Relaxed structures from a DFT study of Ga on Sb's site in Sb2S3 (Pnma)

They can include metastable forms and reference structures, such as a clean host or a free molecule. Learned potentials proposed many of the starting structures, and made any amorphous part.

A periodic cell (GaS36Sb23, charge -2), relaxed in r2SCAN+rVV10 with forces of up to 0.12 eV/Å left:
60
Lattice="0 0 -11.2231 0 -11.4668 0 -11.522 0 0" pbc="T T T"
Ga -0.003 -10.511 -11.054
Sb -9.683 -7.007 -10.617
Sb -1.85 -6.998 -10.604
Sb -5.76 -6.846 -10.358
S -5.783 -1.431 -10.164
S -9.604 -1.401 -10.138
S -1.958 -1.393 -10.136
S -9.541 -9.133 -9.404
S -5.763 -9.106 -9.424
S -1.972 -9.138 -9.42
Sb -7.695 -2.563 -8.921
Sb -3.86 -2.559 -8.932
Sb -0.016 -2.514 -8.924
S -0.002 -6.234 -8.794
S -3.865 -6.156 -8.716
S -7.647 -6.144 -8.713
S -7.676 -0.544 -7.374
S -3.866 -0.545 -7.375
S -0.008 -0.519 -7.368
Sb -11.512 -8.207 -7.253
Sb -7.682 -8.184 -7.272
Sb -3.825 -8.188 -7.255
S -5.758 -3.455 -6.56
S -9.601 -3.445 -6.604
S -1.918 -3.444 -6.606
S -9.614 -7.134 -5.946
S -5.739 -7.135 -5.882
S -1.888 -7.131 -5.945
Sb -9.609 -1.17 -5.628
Sb -5.77 -1.158 -5.619
Sb -1.935 -1.171 -5.63
Sb -7.662 -4.572 -4.865
Sb -3.843 -4.57 -4.866
Sb -11.514 -4.578 -4.849
S -7.694 -10.024 -4.615
S -3.874 -10.024 -4.612
S -0.023 -10.103 -4.541
S -7.694 -2.298 -3.866
S -3.83 -2.295 -3.864
S -0.001 -2.291 -3.873
Sb -5.786 -8.946 -3.364
Sb -9.628 -9.052 -3.215
Sb -1.933 -9.043 -3.224
S -9.6 -5.198 -3.088
S -5.752 -5.18 -3.094
S -1.905 -5.196 -3.086
S -9.549 -11.039 -1.761
S -5.765 -10.955 -1.786
S -1.984 -11.023 -1.761
Sb -9.585 -3.159 -1.603
Sb -1.902 -3.158 -1.606
Sb -5.746 -3.145 -1.588
S -7.708 -8.047 -1.057
S -3.827 -8.043 -1.05
S 0.001 -8.075 -0.944
S -7.659 -4.251 -0.328
S -11.503 -4.23 -0.305
S -3.823 -4.248 -0.327
Sb -7.734 -10.303 -0.079
Sb -3.788 -10.296 -0.067

A periodic cell (GaS36Sb23), relaxed in r2SCAN+rVV10:
60
Lattice="0 0 -11.2231 0 -11.4668 0 -11.522 0 0" pbc="T T T"
Sb -7.775 -10.312 -11.219
Sb -3.734 -10.309 -11.205
Sb -9.606 -6.882 -10.552
Sb -1.891 -6.882 -10.551
Sb -5.748 -6.965 -10.454
S -5.797 -1.469 -10.151
S -9.629 -1.417 -10.153
S -1.965 -1.434 -10.148
S -9.818 -9.248 -9.734
S -1.694 -9.238 -9.725
S -5.759 -9.205 -9.431
Sb -7.723 -2.564 -8.91
Sb -3.863 -2.574 -8.903
Sb -0.026 -2.531 -8.9
S -11.511 -6.249 -8.758
S -7.724 -6.323 -8.725
S -3.785 -6.328 -8.722
S -7.702 -0.557 -7.366
S -3.862 -0.561 -7.365
S -0.018 -0.525 -7.36
Sb -7.677 -8.325 -7.203
Sb -3.805 -8.329 -7.198
Sb -11.504 -8.248 -7.188
S -9.617 -3.465 -6.587
S -5.773 -3.465 -6.598
S -1.924 -3.465 -6.589
S -5.736 -7.271 -5.971
S -9.581 -7.177 -5.914
S -1.894 -7.175 -5.916
Sb -9.618 -1.191 -5.624
Sb -5.784 -1.2 -5.619
Sb -1.947 -1.189 -5.627
Sb -7.682 -4.565 -4.841
Sb -3.84 -4.565 -4.837
Sb -0.001 -4.555 -4.826
S -0.008 -10.006 -4.565
S -7.724 -10.092 -4.513
S -3.81 -10.102 -4.509
S -7.685 -2.301 -3.858
S -3.862 -2.299 -3.862
S -0.011 -2.293 -3.839
Sb -9.617 -8.911 -3.299
Sb -1.921 -8.919 -3.302
Sb -5.768 -9.032 -3.232
S -9.59 -5.177 -3.081
S -5.762 -5.234 -3.087
S -1.934 -5.173 -3.079
S -5.754 -11.009 -1.732
S -9.8 -10.854 -1.624
S -1.714 -10.856 -1.605
Sb -9.581 -3.153 -1.565
Sb -5.755 -3.217 -1.563
Sb -1.925 -3.148 -1.559
S -11.516 -7.673 -1.223
S -7.655 -8.049 -1.007
S -3.855 -8.049 -1.004
Ga -11.514 -9.741 -0.31
S -7.678 -4.307 -0.297
S -3.82 -4.303 -0.295
S -11.51 -4.218 -0.289

A periodic cell (GaS36Sb23, charge -1, atomic moments summing to 0.6 μB), relaxed in r2SCAN+rVV10 with forces of up to 0.15 eV/Å left:
60
Lattice="0 0 -11.2231 0 -11.4668 0 -11.522 0 0" pbc="T T T"
Sb -9.635 -6.937 -10.545
Sb -1.878 -6.931 -10.541
Sb -5.752 -6.904 -10.402
S -5.793 -1.461 -10.157
S -9.616 -1.417 -10.154
S -1.971 -1.427 -10.152
S -9.673 -9.196 -9.539
S -1.828 -9.191 -9.547
S -5.758 -9.172 -9.443
Sb -7.712 -2.56 -8.916
Sb -3.865 -2.568 -8.912
Sb -0.024 -2.515 -8.925
S -3.839 -6.252 -8.706
S -11.516 -6.24 -8.746
S -7.663 -6.233 -8.71
S -3.866 -0.553 -7.378
S -7.695 -0.55 -7.375
S -0.017 -0.524 -7.367
Sb -7.676 -8.258 -7.231
Sb -3.812 -8.274 -7.213
Sb -11.502 -8.236 -7.209
S -5.77 -3.454 -6.589
S -1.922 -3.45 -6.599
S -9.614 -3.45 -6.592
S -9.586 -7.167 -5.927
S -5.734 -7.229 -5.92
S -1.895 -7.173 -5.925
Sb -9.623 -1.169 -5.621
Sb -5.781 -1.175 -5.617
Sb -1.942 -1.174 -5.623
Sb -7.68 -4.575 -4.857
Sb -3.837 -4.58 -4.852
Sb -11.518 -4.572 -4.848
S -7.702 -10.08 -4.555
S -3.842 -10.086 -4.552
S -0.011 -10.066 -4.553
S -7.693 -2.305 -3.868
S -3.848 -2.304 -3.87
S -0.011 -2.296 -3.866
Sb -9.62 -9 -3.254
Sb -5.77 -9.022 -3.281
Sb -1.919 -8.996 -3.255
S -9.6 -5.196 -3.088
S -5.761 -5.214 -3.095
S -1.921 -5.194 -3.086
S -5.756 -10.995 -1.735
S -9.699 -10.944 -1.671
S -1.81 -10.936 -1.666
Sb -9.59 -3.17 -1.583
Sb -5.755 -3.191 -1.583
Sb -1.918 -3.169 -1.577
S -11.511 -7.853 -1.079
S -7.686 -8.056 -1.016
S -3.827 -8.053 -1.014
S -7.672 -4.284 -0.319
S -3.826 -4.284 -0.316
S -11.509 -4.239 -0.297
Ga -11.509 -10.038 -0.139
Sb -7.75 -10.308 -0.004
Sb -3.752 -10.301 0

A periodic cell (GaS36Sb23, charge -2), relaxed in r2SCAN+rVV10:
60
Lattice="0 0 -11.2231 0 -11.4668 0 -11.522 0 0" pbc="T T T"
Sb -3.824 -10.27 -11.221
Sb -5.761 -6.934 -10.509
Sb -9.662 -6.862 -10.397
Sb -1.857 -6.854 -10.401
S -9.625 -1.455 -10.175
S -1.946 -1.456 -10.163
S -5.786 -1.449 -10.162
S -9.598 -9.179 -9.519
S -5.769 -9.173 -9.516
S -1.942 -9.169 -9.524
Sb -7.693 -2.57 -8.92
Sb -3.871 -2.573 -8.914
Sb -0.017 -2.583 -8.927
S -7.697 -6.229 -8.714
S -3.833 -6.226 -8.722
S -0.004 -6.2 -8.747
S -7.7 -0.557 -7.394
S -3.847 -0.558 -7.391
S -0.009 -0.561 -7.394
Ga -11.511 -8.364 -7.144
Sb -7.708 -8.19 -7.079
Sb -3.796 -8.19 -7.087
S -9.605 -3.466 -6.611
S -5.764 -3.458 -6.645
S -1.916 -3.465 -6.614
S -5.745 -7.122 -5.89
S -9.463 -7.109 -5.786
S -2.036 -7.096 -5.803
Sb -9.603 -1.176 -5.646
Sb -5.767 -1.215 -5.617
Sb -1.936 -1.176 -5.64
Sb -11.519 -4.589 -4.879
Sb -7.712 -4.64 -4.869
Sb -3.801 -4.643 -4.88
S -3.838 -10.051 -4.586
S -0.017 -10.071 -4.551
S -7.714 -10.045 -4.581
S -7.671 -2.314 -3.884
S -3.854 -2.312 -3.896
S -0.006 -2.31 -3.9
Sb -9.615 -8.922 -3.36
Sb -1.931 -8.934 -3.357
Sb -5.77 -8.995 -3.205
S -9.599 -5.176 -3.098
S -5.751 -5.242 -3.096
S -1.918 -5.18 -3.101
S -5.764 -11.017 -1.771
S -9.609 -10.937 -1.781
S -1.931 -10.94 -1.776
Sb -5.744 -3.194 -1.645
Sb -9.572 -3.129 -1.609
Sb -1.916 -3.136 -1.609
S -7.656 -8.044 -1.066
S -3.883 -8.042 -1.058
S -0.006 -7.995 -1.017
S -11.502 -4.233 -0.37
S -7.667 -4.259 -0.346
S -3.815 -4.264 -0.344
Sb -7.732 -10.272 -0.004
Sb -0.014 -10.253 -0.036

A periodic cell (GaS36Sb23), relaxed in r2SCAN+rVV10:
60
Lattice="0 0 -11.2231 0 -11.4668 0 -11.522 0 0" pbc="T T T"
Sb -11.458 -10.252 -11.194
Sb -7.696 -10.245 -11.139
Sb -9.467 -6.86 -10.562
Sb -5.635 -6.918 -10.452
Sb -1.776 -6.82 -10.302
S -5.793 -1.472 -10.206
S -1.973 -1.46 -10.19
S -9.634 -1.428 -10.21
S -9.557 -9.126 -9.516
S -5.749 -9.166 -9.431
S -1.468 -8.927 -8.952
Sb -3.872 -2.58 -8.948
Sb -7.729 -2.545 -8.939
Sb -0.028 -2.526 -8.925
S -11.388 -5.915 -8.782
S -7.685 -6.258 -8.695
S -3.831 -6.23 -8.635
S -3.879 -0.563 -7.41
S -7.71 -0.54 -7.411
S -0.028 -0.504 -7.403
Sb -7.744 -8.339 -7.299
Ga -0.213 -7.623 -7.33
Sb -3.812 -8.291 -7.142
S -5.799 -3.475 -6.657
S -1.93 -3.462 -6.66
S -9.627 -3.449 -6.664
S -9.828 -7.542 -6.034
S -5.816 -7.265 -5.891
S -1.916 -7.215 -5.856
Sb -9.657 -1.193 -5.667
Sb -5.795 -1.213 -5.661
Sb -1.962 -1.194 -5.68
Sb -7.684 -4.601 -4.921
Sb -3.849 -4.589 -4.906
Sb -0.015 -4.596 -4.886
S -3.854 -10.065 -4.577
S -0.046 -10.168 -4.478
S -7.68 -10.115 -4.47
S -7.706 -2.344 -3.918
S -3.87 -2.32 -3.924
S -0.017 -2.326 -3.91
Sb -5.762 -8.923 -3.353
Sb -9.668 -8.977 -3.347
Sb -1.917 -9.012 -3.28
S -5.776 -5.235 -3.153
S -9.616 -5.252 -3.15
S -1.935 -5.208 -3.146
S -1.945 -10.993 -1.723
S -9.62 -10.927 -1.686
S -5.695 -10.948 -1.731
Sb -9.597 -3.214 -1.661
Sb -5.765 -3.233 -1.612
Sb -1.93 -3.185 -1.627
S -7.622 -8.02 -1.003
S -0.017 -8.001 -0.962
S -3.734 -8.042 -0.838
S -7.691 -4.324 -0.354
S -3.831 -4.326 -0.353
S -0.006 -4.264 -0.382
Sb -3.881 -10.371 -0.07

A periodic cell (GaS36Sb23, charge -1, atomic moments summing to 0.6 μB), relaxed in r2SCAN+rVV10 with forces of up to 0.10 eV/Å left:
60
Lattice="0 0 -11.2231 0 -11.4668 0 -11.522 0 0" pbc="T T T"
Sb -7.721 -10.287 -11.207
Sb -3.828 -10.282 -11.209
Sb -5.76 -6.926 -10.484
Sb -9.621 -6.898 -10.438
Sb -1.894 -6.896 -10.438
S -9.624 -1.457 -10.179
S -5.785 -1.453 -10.171
S -1.942 -1.457 -10.172
S -9.621 -9.17 -9.473
S -5.764 -9.177 -9.483
S -1.916 -9.169 -9.473
Sb -7.697 -2.56 -8.919
Sb -3.863 -2.56 -8.918
Sb -0.015 -2.568 -8.916
S -0.002 -6.18 -8.76
S -7.689 -6.251 -8.709
S -3.839 -6.246 -8.714
S -7.697 -0.543 -7.397
S -3.849 -0.543 -7.397
S -0.01 -0.544 -7.4
Sb -3.794 -8.247 -7.158
Sb -7.708 -8.25 -7.149
Ga -11.515 -7.925 -7.11
S -9.607 -3.453 -6.616
S -1.916 -3.454 -6.618
S -5.764 -3.45 -6.634
S -9.57 -7.184 -5.874
S -5.747 -7.179 -5.916
S -1.928 -7.172 -5.884
Sb -9.618 -1.168 -5.649
Sb -5.773 -1.19 -5.63
Sb -1.93 -1.169 -5.649
Sb -11.517 -4.568 -4.865
Sb -7.687 -4.599 -4.877
Sb -3.823 -4.599 -4.877
S -7.711 -10.049 -4.568
S -3.851 -10.048 -4.574
S -0.015 -10.048 -4.596
S -7.678 -2.311 -3.894
S -3.85 -2.307 -3.898
S -0.005 -2.296 -3.885
Sb -9.634 -8.961 -3.328
Sb -1.922 -8.969 -3.326
Sb -5.777 -8.978 -3.246
S -9.593 -5.2 -3.112
S -5.753 -5.223 -3.113
S -1.919 -5.199 -3.111
S -9.616 -10.955 -1.762
S -5.77 -10.982 -1.751
S -1.922 -10.958 -1.759
Sb -9.578 -3.172 -1.602
Sb -5.743 -3.199 -1.61
Sb -1.912 -3.17 -1.601
S -7.675 -8.045 -1.02
S -3.861 -8.042 -1.023
S -0.006 -8.022 -1.004
S -11.504 -4.265 -0.354
S -7.661 -4.285 -0.334
S -3.819 -4.285 -0.331
Sb -0.01 -10.277 -0.002

A periodic cell (GaS36Sb23), relaxed in r2SCAN+rVV10 with forces of up to 0.10 eV/Å left:
60
Lattice="0 0 -11.2231 0 -11.4668 0 -11.522 0 0" pbc="T T T"
Sb -7.807 -10.231 -11.081
Sb -1.811 -6.911 -10.572
Sb -5.658 -6.927 -10.47
Sb -9.529 -6.836 -10.487
S -5.795 -1.453 -10.158
S -9.637 -1.41 -10.153
S -1.966 -1.428 -10.168
S -1.573 -9.312 -9.819
S -9.628 -9.115 -9.51
S -5.776 -9.179 -9.45
Sb -3.863 -2.566 -8.916
Sb -7.726 -2.547 -8.918
Sb -0.033 -2.528 -8.917
S -3.729 -6.367 -8.745
S -11.516 -6.237 -8.737
S -7.656 -6.224 -8.701
S -3.864 -0.561 -7.375
S -7.707 -0.539 -7.369
S -0.027 -0.524 -7.366
Sb -7.684 -8.277 -7.283
Sb -11.492 -8.249 -7.195
Sb -3.824 -8.345 -7.15
S -9.618 -3.459 -6.597
S -5.779 -3.458 -6.605
S -1.929 -3.46 -6.597
S -5.713 -7.241 -5.964
S -9.594 -7.192 -5.923
S -1.912 -7.179 -5.901
Sb -9.625 -1.185 -5.634
Sb -5.79 -1.193 -5.622
Sb -1.951 -1.187 -5.633
Sb -7.69 -4.562 -4.852
Sb -3.849 -4.556 -4.843
Sb -0.006 -4.551 -4.836
S -3.874 -10.056 -4.582
S -0.036 -9.994 -4.563
S -7.768 -10.136 -4.438
S -7.691 -2.297 -3.872
S -3.869 -2.291 -3.86
S -0.017 -2.289 -3.848
Sb -1.979 -8.858 -3.414
Sb -5.823 -9.019 -3.234
Sb -9.649 -8.919 -3.242
S -9.597 -5.178 -3.088
S -5.767 -5.226 -3.093
S -1.938 -5.169 -3.088
S -1.876 -10.878 -1.767
S -5.753 -10.994 -1.725
Sb -9.585 -3.154 -1.571
Sb -5.756 -3.207 -1.58
Sb -1.93 -3.146 -1.569
S -9.899 -10.828 -1.51
S -11.496 -7.665 -1.24
S -7.672 -8.031 -0.987
S -3.859 -8.03 -1.002
Ga -0.221 -9.779 -0.501
S -7.678 -4.291 -0.301
S -3.829 -4.298 -0.307
S -11.518 -4.217 -0.297
Sb -3.804 -10.332 -0.068

A periodic cell (GaS36Sb23), relaxed in r2SCAN+rVV10 with forces of up to 0.12 eV/Å left:
60
Lattice="0 0 -11.2231 0 -11.4668 0 -11.522 0 0" pbc="T T T"
Sb -7.763 -10.223 -11.034
Sb -1.742 -6.947 -10.549
Sb -5.575 -6.934 -10.444
Sb -9.458 -6.829 -10.406
S -5.792 -1.459 -10.123
S -1.966 -1.451 -10.137
S -9.641 -1.422 -10.117
S -1.495 -9.355 -9.818
S -5.744 -9.191 -9.423
S -9.526 -9.092 -9.38
Sb -7.727 -2.555 -8.891
Sb -3.863 -2.584 -8.885
Sb -0.032 -2.547 -8.883
S -3.67 -6.397 -8.722
S -11.492 -6.25 -8.686
S -7.607 -6.215 -8.65
Sb -7.678 -8.307 -7.288
S -7.707 -0.552 -7.33
S -3.86 -0.584 -7.337
S -0.03 -0.543 -7.327
Sb -11.468 -8.27 -7.156
Sb -3.805 -8.363 -7.097
S -9.618 -3.471 -6.566
S -5.779 -3.477 -6.565
S -1.929 -3.477 -6.561
S -9.573 -7.229 -5.895
S -5.662 -7.24 -5.924
S -1.886 -7.192 -5.854
Sb -9.625 -1.201 -5.596
Sb -5.786 -1.211 -5.583
Sb -1.945 -1.208 -5.594
Sb -7.695 -4.584 -4.828
Sb -3.859 -4.573 -4.816
Sb -0.011 -4.567 -4.803
S -3.879 -10.072 -4.572
S -0.02 -9.993 -4.521
S -7.744 -10.165 -4.394
S -7.693 -2.319 -3.842
S -3.872 -2.31 -3.815
S -0.018 -2.308 -3.81
Sb -1.973 -8.848 -3.413
Sb -5.813 -9.022 -3.24
Sb -9.624 -8.932 -3.176
S -9.598 -5.2 -3.057
S -5.773 -5.242 -3.064
S -1.936 -5.19 -3.058
S -1.899 -10.907 -1.787
S -5.737 -10.99 -1.687
Sb -5.755 -3.227 -1.552
S -9.889 -10.84 -1.457
Sb -9.59 -3.176 -1.54
Sb -1.923 -3.172 -1.538
S -11.476 -7.702 -1.248
S -3.825 -8.039 -0.955
S -7.658 -8.03 -0.94
Ga -0.26 -9.821 -0.541
S -7.684 -4.308 -0.263
S -3.831 -4.318 -0.277
S -11.513 -4.245 -0.26
Sb -3.792 -10.356 -0.059

A periodic cell (GaS72Sb47, charge -2), relaxed in r2SCAN+rVV10:
120
Lattice="0 11.4668 -11.2231 0 -11.4668 -11.2231 -11.522 0 -11.2231" pbc="T T T"
Sb -11.518 3.205 -29.704
Sb -9.601 -1.18 -28.091
S -7.68 1.41 -27.017
S -7.686 -2.308 -26.317
Sb -9.599 2.503 -25.752
S -9.606 -5.22 -25.541
S -9.609 6.244 -25.549
S -9.603 0.499 -24.222
S -5.749 0.516 -24.231
Sb -9.603 -3.185 -24.046
Sb -5.766 -3.184 -24.043
S -7.691 3.429 -23.486
S -11.52 -8.057 -23.357
S -7.678 -4.28 -22.774
S -7.682 7.183 -22.778
Sb -3.75 1.135 -22.518
Sb -7.644 1.186 -22.485
Sb -9.698 -7.002 -21.824
Sb -9.587 4.541 -21.722
Sb -5.731 4.582 -21.619
S -5.766 -1.455 -21.396
S -9.601 -1.447 -21.385
S -1.938 -1.431 -21.379
S -9.584 10.036 -21.379
S -9.611 2.289 -20.73
S -5.787 2.308 -20.685
S -9.533 -9.142 -20.615
S -1.99 2.324 -20.617
Sb -3.843 -2.576 -20.16
Sb -7.677 8.891 -20.154
Sb -11.52 -2.562 -20.144
Sb -7.682 -2.554 -20.139
Sb -11.52 8.931 -20.143
S -7.616 -6.196 -19.922
S -3.813 -6.243 -19.946
S -7.708 5.227 -19.947
S -3.903 5.268 -19.925
S -3.853 -0.554 -18.612
S -11.521 -0.544 -18.607
S -7.677 -0.539 -18.607
S 0 -0.521 -18.613
S -7.67 10.914 -18.611
Sb -7.697 -8.259 -18.534
Sb -3.826 3.211 -18.528
Sb -7.685 3.209 -18.383
S -9.6 -3.464 -17.844
S -5.773 -3.464 -17.822
S -1.918 -3.451 -17.845
S -9.605 8.017 -17.847
S -5.751 8.005 -17.822
S -9.596 -7.186 -17.193
S -1.925 4.28 -17.193
S -5.713 -7.18 -17.122
S -1.892 -7.156 -17.139
S -9.628 4.31 -17.14
S -5.809 4.289 -17.122
Sb -9.604 -1.196 -16.857
Sb -5.76 -1.183 -16.858
Sb -1.924 -1.181 -16.869
Sb -5.76 10.284 -16.855
Sb -7.677 -4.578 -16.101
Sb -3.851 -4.584 -16.08
Sb -0.003 -4.578 -16.083
Sb -7.679 6.883 -16.08
Sb -3.85 6.887 -16.103
S -3.842 -10.026 -15.824
S -7.68 1.444 -15.826
S -3.844 1.411 -15.793
S -0.002 1.418 -15.797
S -7.693 -2.317 -15.094
S -3.836 -2.307 -15.095
S 0 -2.305 -15.095
S -3.83 9.15 -15.097
Sb -5.765 -8.939 -14.571
Sb -5.761 2.529 -14.568
Sb -1.909 -9.035 -14.453
Sb -9.616 2.431 -14.45
Sb -1.928 2.505 -14.526
S -5.761 -5.215 -14.327
S -1.918 -5.219 -14.318
S -1.916 6.245 -14.327
S -5.765 6.252 -14.328
S -1.955 -11.019 -12.99
S -9.568 0.447 -12.99
S -5.776 0.517 -13.006
S -1.922 0.497 -12.999
Sb -9.603 -3.187 -12.823
Sb -5.759 -3.184 -12.817
Sb -1.925 -3.186 -12.821
Sb -1.921 8.28 -12.824
S -3.815 -8.055 -12.251
S -7.709 3.412 -12.253
S -3.831 3.431 -12.263
S 0.001 3.42 -12.267
S -3.845 -4.283 -11.552
S -3.84 7.185 -11.554
S -0.001 -4.261 -11.534
S -0.002 7.194 -11.543
Sb -7.776 1.137 -11.297
Sb -3.88 1.188 -11.261
Sb -0.003 1.17 -11.248
Ga -0.006 -10.523 -11.052
Sb -1.825 -7 -10.598
Sb -1.931 4.539 -10.501
Sb -5.79 4.587 -10.393
S -5.758 -1.455 -10.174
S -1.92 -1.447 -10.161
S -5.736 2.311 -9.46
S -1.913 2.288 -9.507
Sb -3.84 -2.555 -8.916
S 0 -6.257 -8.767
S 0.001 5.221 -8.748
S -3.844 -0.54 -7.383
Sb -3.834 3.208 -7.156
Sb 0.001 3.232 -7.203
S -1.923 -3.463 -6.622
Sb -1.914 -1.195 -5.633
Sb -0.001 -4.599 -4.859
S 0 1.369 -4.546
S 0 -2.318 -3.883

A periodic cell (GaS72Sb47), relaxed in r2SCAN+rVV10:
120
Lattice="0 11.4668 -11.2231 0 -11.4668 -11.2231 -11.522 0 -11.2231" pbc="T T T"
S -11.517 -0.496 -29.821
Sb -11.513 3.25 -29.623
Sb -9.595 -1.157 -28.08
Sb -11.521 -4.551 -27.3
S -11.513 1.461 -27.003
S -7.692 1.454 -27.011
S -11.518 -2.287 -26.308
S -7.666 -2.287 -26.32
Sb -9.595 2.536 -25.717
S -9.585 -5.18 -25.55
S -9.603 6.274 -25.537
S -9.592 0.522 -24.2
S -5.743 0.503 -24.211
Sb -5.75 -3.193 -24.027
Sb -9.585 -3.143 -24.039
S -11.514 -7.631 -23.695
S -11.512 3.444 -23.43
S -7.65 3.433 -23.442
Ga -11.51 -9.701 -22.784
S -7.681 -4.271 -22.765
S -11.519 -4.2 -22.761
S -11.519 7.204 -22.754
S -7.687 7.186 -22.757
Sb -11.513 1.174 -22.454
Sb -7.61 1.163 -22.466
Sb -3.673 1.189 -22.451
Sb -9.619 -6.847 -21.808
Sb -9.579 4.562 -21.682
Sb -5.713 4.553 -21.686
S -9.588 -1.424 -21.39
S -5.753 -1.437 -21.391
S -1.92 -1.415 -21.393
S -9.594 10.05 -21.395
S -9.826 -9.218 -20.984
S -1.681 2.25 -20.98
S -9.582 2.308 -20.679
S -5.713 2.295 -20.69
Sb -11.516 -2.526 -20.143
Sb -7.671 -2.533 -20.128
Sb -3.825 -2.53 -20.137
Sb -7.687 8.936 -20.139
Sb -11.518 8.963 -20.136
S -7.74 -6.307 -19.965
S -11.511 -6.241 -19.998
S -3.765 5.165 -19.963
S -3.853 -6.251 -19.933
S -11.513 5.229 -19.94
S -7.65 5.218 -19.932
S -11.518 -0.5 -18.615
S -7.675 -0.506 -18.611
S -3.834 -0.512 -18.607
S -7.68 10.953 -18.608
Sb -7.659 3.178 -18.467
Sb -7.707 -8.287 -18.389
Sb -11.514 3.197 -18.432
Sb -3.797 3.183 -18.389
S -9.603 -3.427 -17.84
S -5.765 -3.428 -17.84
S -1.915 -3.43 -17.832
S -9.602 8.035 -17.831
S -5.752 8.039 -17.841
S -5.804 -7.215 -17.177
S -1.936 -7.187 -17.162
S -9.572 4.278 -17.162
S -5.703 4.253 -17.178
S -9.619 -7.136 -17.14
S -1.886 4.332 -17.14
Sb -9.599 -1.159 -16.866
Sb -5.761 -1.163 -16.855
Sb -1.918 -1.157 -16.857
Sb -5.753 10.305 -16.857
Sb -3.835 -4.551 -16.081
Sb -11.52 -4.535 -16.062
Sb -7.684 -4.547 -16.076
Sb -7.684 6.915 -16.08
Sb -3.837 6.92 -16.073
S -11.514 1.477 -15.808
S -3.813 1.455 -15.788
S -3.809 -10.067 -15.731
S -7.693 1.401 -15.735
S -11.519 -2.268 -15.086
S -7.677 -2.28 -15.096
S -3.848 -2.287 -15.097
S -3.839 9.188 -15.095
Sb -1.906 -8.88 -14.556
Sb -9.6 2.588 -14.559
Sb -5.748 -8.96 -14.486
Sb -5.758 2.51 -14.488
Sb -1.91 2.535 -14.494
S -5.765 -5.215 -14.328
S -1.932 -5.182 -14.327
S -5.753 6.253 -14.326
S -1.915 6.277 -14.313
S -5.766 0.505 -12.99
S -1.913 0.523 -12.977
S -1.696 -10.825 -12.867
S -9.806 0.64 -12.871
Sb -9.602 -3.167 -12.794
Sb -5.769 -3.193 -12.808
Sb -1.935 -3.144 -12.818
Sb -1.918 8.302 -12.792
S -3.828 -8.019 -12.252
S -7.675 3.448 -12.253
S -3.853 3.431 -12.22
S -3.836 -4.271 -11.542
S -3.829 7.186 -11.532
Sb -7.829 1.187 -11.235
Sb -3.896 1.162 -11.243
Sb -1.88 -6.845 -10.581
Sb -5.786 4.549 -10.463
Sb -1.92 4.561 -10.459
S -5.763 -1.438 -10.17
S -1.926 -1.426 -10.167
S -5.792 2.292 -9.469
S -1.924 2.306 -9.457
Sb -3.842 -2.533 -8.905
S -3.84 -0.506 -7.39
Sb -3.846 3.177 -7.241
S -1.915 -3.426 -6.617
Sb -1.917 -1.157 -5.643
